## ScCu2InO4 (P-3m1, #164), biaxially strained by -2% in the (0001) plane
DFT-PBE results
lattice constant a: 3.236 Å
lattice constant c: 11.72 Å
density: 5.483 g/cm³
mean distance to the nearest neighbour: 1.925 Å
shortest distance from Cu to its first shell of neighbours: 1.842 Å
longest distance from Cu to its first shell of neighbours: 1.860 Å

## KLaZr2O6 (P4/mmm, #123)
vdW-DF results
mean electron effective mass: 0.60 m_e

## W3MoGe2Si6 (C2/m)
DFT-PBEsol results
density of states within about 0.4 eV of the Fermi level: 0.169 states/eV per atom

## ordered Ge0.2Si0.8C (Cm, #8)
DFT-r2SCAN results
density of states within about 0.2 eV of the Fermi level: 0.091 states/eV per atom

## Ru2Co3Si10 (R-3m, #166)
DFT-PBEsol results
lattice constant a: 3.762 Å
lattice constant c: 49.12 Å
density: 5.459 g/cm³
mean distance to the nearest neighbour: 2.324 Å

## CuSn2ZnO4 (P4mm), at 6 GPa
r²SCAN+rVV10 results
volume: 13 Å³/atom

## ordered W0.5Mo0.5SSe (Cm, #8), biaxially strained by -1% in the (100) plane
DFT (LDA) results
computed smallest direct gap: 1.122 eV
expt.: W0.5Mo0.5SSe (alloy, P63/mmc): optical gap = 1.74 eV (nanostructure, UV-Vis absorbance)

## ScCuSTe (Pmm2, #25), -3% [001] uniaxial strain
DFT-r2SCAN results
volume: 21 Å³/atom

## rocksalt hafnium nitride (Fm-3m, #225)
PW91 results
elastic constant C44: 120.9 GPa
Poisson's ratio (Hill average): 0.259
longitudinal speed of sound in a polycrystal: 5.974 km/s
transverse speed of sound in a polycrystal: 3.408 km/s
elastic Debye temperature: 495.3 K
expt.: C44 = 150 GPa (295 K, neutron scattering), Poisson's ratio = 0.25 (cubic), Debye temperature = 421 K (B1, calorimetric, computed per mole of metal atoms, not per mole of all atoms, low-temperature specific heat)

## Al3B5N8 (Cm, #8)
DFT-PBEsol results
computed band gap: 1.7 eV

## cubic strontium hafnate (Pm-3m, #221)
LAK results
volume: 14 Å³/atom

## ordered ZnS0.2Se0.4Te0.4 (R3m, #160)
PET-OMAD-S (machine-learned potential) results
remark: without LO-TO splitting
highest zone-center phonon frequency: 306 cm-1

## TiSiC2 (P3m1), P3m1 order with 38% unlike pairs
DFT-PBE results
hole mass (harmonic mean over directions): 1.820 m_e

## ordered SrTi0.5Zr0.5O3 (P4/mmm, #123), at the lattice parameters of Sr2HfZrO6
DFT-r2SCAN results
remark: doubtful
hole mass (harmonic mean over directions): 1.508 m_e

## Hf3VCN3 (Amm2, #38), FM ordering
DFT-r2SCAN results
density of states within about 0.4 eV of the Fermi level: 0.272 states/eV per atom
spin polarisation near the Fermi level: 10.91 %
largest spin moment on one atom: 1.608 μB

## Mg4As2Se (P-6m2, #187)
DFT-PBEsol results
formation energy: -0.6 eV/atom

## SnO (tin monoxide) (Cmce, #64), initial space group Cmc21
PBE+D3(BJ) results
density: 6.411 g/cm³
mean distance to the nearest neighbour: 2.164 Å
lattice constant a: 4.590 Å
lattice constant b: 5.134 Å
lattice constant c: 11.85 Å
shortest distance from Sn to another atom: 2.164 Å
expt.: SnO (tP4, P4/nmm): density = 6.45 g/cm³

## ordered Ge0.5Si0.5O2 (P21, #4), -3% [100] uniaxial strain
DFT-PBEsol results
longest distance from O to its first shell of neighbours: 1.754 Å
mean transverse strain: 0.093 %

## Sr2ZrPbO6 (P4/mmm, #123), at the lattice parameters of Ba2ZrPbO6
DFT (LDA) results
lowest optical phonon at the zone centre (negative if imaginary): -171.4 cm⁻¹
mean electronic relative permittivity: 4.955
long-wavelength refractive index (mean over directions): 2.226
birefringence (extraordinary less ordinary index): -0.032

## HfNbO4 (R-3m)
DFT-r2SCAN results
density of states within about 0.2 eV of the Fermi level: 1.010 states/eV per atom

## ordered Ge0.75Si0.25 (P3m1, #156)
DFT-PBE results
remark: doubtful: the gap is so narrow that the bands may be crossed or inverted
computed smallest direct gap: 0.021 eV

## 4H-germanium carbide, +2% biaxial strain in (0001), no Poisson relaxation
GW (G0W0@PBE) results
computed band gap: 2.6 eV

## WVSi (I4mm, #107)
PET-OMat-S (machine-learned potential) results
shear modulus (Hill average): 83.90 GPa
Young's modulus (Hill average): 222.8 GPa
elastic constant C11: 304.5 GPa
elastic constant C12: 152.5 GPa
elastic constant C13: 164.8 GPa
elastic constant C33: 385.4 GPa

## HYO2 (Pnma)
DFT-PBEsol results
lowest optical phonon at the zone centre (negative if imaginary): 74.55 cm⁻¹
mean electronic relative permittivity: 3.583
long-wavelength refractive index (mean over directions): 1.893